Simulation summary

Crystal  Space group  Case  Method  Calculated E_gap [eV]  expt.
AgBaF5  P-1  (010) slab, 13.5 Å film  HISS  4.0  -
Co2Sn3  P63/mmc  -  MS-PBEl  0.0  -
Mo8Ti  I4/mmm  -  HSE06  0.0  -
CaZnOS  P63mc  (11-20) surface, 3.7 Å film  HSE06  4.3  bulk CaZnOS (P63mc): band gap 4.27 eV (powder, diffuse reflectance)
Ga2O4Zn spinel  -  -  HSE06  4.3  -
AsSe2  C2/m  sheet, 1 layer  LDA  0.9  -
Hf2Co2Au  P4/mbm  (100) surface, 6.9 Å film  HSE03  0.0  -
CaCu2S2  P-3m1  (11-20) slab, 7.7 Å film  LDA  1.1  -
Ru3Ir  P-6m2  (11-20) surface, 4.0 Å film  HSE06  0.0  -
HfS4W  P21  (100) slab, 5.6 Å film  HSE06  0.0  -
Au4Cu2PbTe8Zr  Amm2  -  r2SCAN  0.0  -
CaPt3Si  I4mm  -  HSE06  0.0  -
CoCuInSb  Pmn21  -  HSE06  0.0  -
PdNi3In6  P3m1  (11-20) surface, 8.8 Å film  HSE06  0.0  -
AsIrTe  Pca21  -  HSE06  1.4  -
Ga2HfTi2  P4/mbm  (100) slab, 7.2 Å film  HSE06  0.0  -